Calculations on a neutral vacant Zr site (site 1 of 2) in Zr₆Pb₂O (space group P4/mnc) (36-atom supercell) with r2SCAN+rVV10 yield a density of states N(E) averaged over approximately E_F ± 0.4 eV of 0.723 states/eV per atom.
With GW (G0W0@r2SCAN), we obtain for a neutral Se vacancy (site 1 of 4) in Cd3ZnSe4 (space group Pm) (32-atom cell) a computed largest spacing between adjacent energy levels near the Fermi level of 2.301 eV and a computed HOMO-LUMO energy gap ΔE_HL of 2.301 eV.
Calculations on an As-for-Ag substitution in AgAlTe₂ (space group I4̄2d) (substitution level 1/8) with r2SCAN0 yield a computed largest spacing between adjacent energy levels near the Fermi level of 2.481 eV and a computed HOMO-LUMO energy gap ΔE_HL of 2.481 eV. Experiment gives undoped AgAlTe2 (chalcopyrite, I-42d) a band gap of 2.2 eV.
With DFT-r2SCAN, we obtain for the (10-10) surface of ScPd2Ga (space group P63/mmc) (11.1 Å film) a density of states N(E) averaged over approximately E_F ± 0.2 eV of 0.627 states/eV per atom.
Calculations on a neutral Bi-on-Y antisite in LaYBiTe (space group R3m) (52-atom cell) with DFT-r2SCAN yield a mean outward NN displacement Δr around the defect of 0.160 Å and a largest host-atom relaxation distance of 0.323 Å.
With rev-vdW-DF2, we obtain for the (100) Rh₃Ga surface (space group Pmmn) (d_slab = 6.6 Å) a density of states N(E) averaged over approximately E_F ± 0.2 eV of 1.220 states/eV per atom.
Calculations on VMoMn₄ (space group F4̄3m) with r2SCAN+rVV10 yield a density of states N(E) averaged over approximately E_F ± 0.4 eV of 1.325 states/eV per atom.
Calculations on the (100) InGa₄P₄Sb surface (space group Imm2) (d_slab = 6.0 Å) with DFT-HSE06 yield a computed minimum vertical band gap of 1.274 eV.
Calculations on the (100) KNaLaNbO₅ surface (space group P4/nmm) (d_slab = 5.8 Å) with DFT-HSE06 yield a computed electronic band gap of 4.15 eV.
Calculations on an Al-for-Sn substitution in TiPt₆Sn (space group P4/mmm) (substitution level 1/4) with DFT-r2SCAN yield a length of lattice vector a of 3.952 Å, a unit-cell edge length c of 7.938 Å, an average distance from the dopant site to its 12 nearest neighbors of 2.796 Å and a relative change in mean atomic volume of -1.288 %.
Calculations on a Cd-for-Si substitution in monoclinic Sr₂SiO₄ (substitution level 1/4) with TASK yield a total spin magnetic moment of the cell of 2 μB and a largest single-site spin moment (m_max) of 0.576 μB.
Calculations on a Sb-for-Pt substitution (next to 3 S and 3 Se) in Pt₂SSe₃ (space group P3m1) (substitution level 1/8) with rev-vdW-DF2 (remark: doubtful: it relaxed to a cell whose proportions differ from the given one's by over 8%) yield a density of states N(E) averaged over approximately E_F ± 0.4 eV of 0.310 states/eV per atom.
Calculations on a neutral vacant Al site (site 4 of 4) in LaSc₃Al₈ (space group Cm) (36-atom supercell) with HSE03+SOC yield a density of states N(E) averaged over approximately E_F ± 0.4 eV of 0.527 states/eV per atom.
Calculations on Cs₂NbBr₂I₄ (space group C2/m) with PET-MAD-S 1.6 (machine-learned potential) yield a formation energy of -1.42 eV atom⁻¹.
Calculations on a (100) surface slab of CaCuP₂ (approximately 10 Å thick, indexed in the ordered unit cell, with Y on the outermost Ca sites) with DFT-HSE06 yield a spin polarization ratio near the Fermi energy of 19.51 % and a largest single-site spin moment (m_max) of 0.031 μB.
With DFT-HSE06, we obtain for the (100) Ti₅As₂S surface (space group Pbam) (d_slab = 10.2 Å) a work function Φ of 3.64 eV.
Calculations on the (010) SrMgH₄ surface (space group Cmc2₁) (d_slab = 19.9 Å) with DFT-r2SCAN yield a computed minimum vertical band gap of 3.655 eV.
Calculations on the (100) ScFeC₂ surface (space group P4/nmm) (d_slab = 6.6 Å) with r2SCAN+rVV10 (remark: doubtful: it includes the strain energy of another functional's geometry) yield a specific surface energy of 2.22 J/m2.
Calculations on a Cl-for-S substitution (next to 3 Ti) in TiPtS₄ (space group P3̄m1) (substitution level 1/16) with rev-vdW-DF2 yield a density of states N(E) averaged over approximately E_F ± 0.4 eV of 0.342 states/eV per atom.
With HISS, we obtain for the (100) surface of Ag2InGaTe4 (space group I-42m) (6.3 Å film) a computed minimum vertical band gap of 1.896 eV. In experiments on AgGa0.5In0.5Te2 (alloy, I-42d), the band gap is 1.12 eV (film, 295 K, optical absorption edge).
With DFT-r2SCAN, we obtain for a (110) surface slab of Cu₄Al (approx. thickness: 12 Å, orientation: {210} (parent cubic basis)) a density of states N(E) averaged over approximately E_F ± 0.2 eV of 0.305 states/eV per atom.
With optB86b-vdW, we obtain for Cd₂SSe (space group I4₁/amd) a density of states N(E) averaged over approximately E_F ± 0.2 eV of 0.245 states/eV per atom.
Calculations on a neutral vacant Cu site in CaCuBi (space group Pnma) (24-atom supercell) with DFT-PBEsol yield a largest host-atom relaxation distance of 0.144 Å.
Calculations on a (110) surface slab of Hf₂MnRh (~9 Å thick) with DFT-r2SCAN yield a density of states N(E) averaged over approximately E_F ± 0.2 eV of 0.616 states/eV per atom, a spin polarization ratio near the Fermi energy of -45.42 % and a largest single-site spin moment (m_max) of 3.338 μB.